Computed values

SnSe2, sheet
functional: revPBE
remark: without LO-TO splitting
highest optical phonon frequency at Γ: 246 cm-1

LiVO2 (R-3m), -1% uniaxial strain along [0001]
functional: revPBE
near-Fermi-level density of states (DOS, window half-width ≈ 0.2 eV): 0.530 states/eV per atom
average Fermi velocity: 2.845 10⁵ m/s

orthorhombic Na$_3$FeO$_4$ (Pmn2$_1$), +1.6% equibiaxial strain in (001)
functional: LDA
magnetic moment per atom: 0.38 μB per atom

orthorhombic Zr$_3$WRu$_2$Si$_3$ (Amm2), +1.5% equibiaxial strain in (001)
functional: GGA-PBE
longest Ru–X distance (X = first-shell neighbor): 3.063 Å
strain perpendicular to the (001) plane: -1.101 %

Sr2HfMnO6 (P4/mmm)
functional: TPSS
remark: not the ground state
magnetic moment per atom: 0.31 μB per atom

cubic CaIn (Pm$\bar{3}$m)
functional: GGA-PBE
remark: doubtful
near-Fermi-level density of states (DOS, window half-width ≈ 0.2 eV): 0.496 states/eV per atom

cubic MnTe (Fm$\bar{3}$m), +0.5% equibiaxial strain in (111)
functional: GGA-PBE
remark: not the ground state
V/N: 25.1 Å³/atom
experimental value: unstrained MnTe (P63/mmc): volume = 24.89 Å³/atom (diffraction)

cubic ordered Al$_{0.25}$Ga$_{0.75}$P (P$\bar{4}$3m), +2.4% biaxial strain parallel to (001), zero out-of-plane strain
functional: GGA-PBEsol
mean nearest-neighbor separation: 2.395 Å
min. P–1NN distance: 2.394 Å
longest P–X distance (X = first-shell neighbor): 2.397 Å

rhombohedral Pt$_3$RhAl$_4$ (R3)
functional: vdW-DF2
heat of formation: -0.99 eV per atom

monoclinic GeSi$_2$O$_6$ (C2), uniaxially strained by +2.4% along [001], zero transverse strain
functional: GGA-PBEsol
remark: doubtful
hole effective mass (harmonic mean over directions): 3.831 m₀

GaAl2Sb2As (P3m1)
functional: GGA-PBE
V/N: 27.9 Å³/atom

FeGeSi (Fmmm), +3% biaxial strain in the (001) plane
functional: revPBE
near-Fermi-level density of states (DOS, window half-width ≈ 0.4 eV): 0.462 states/eV per atom
largest local magnetic moment (spin contribution): 1.186 μ_B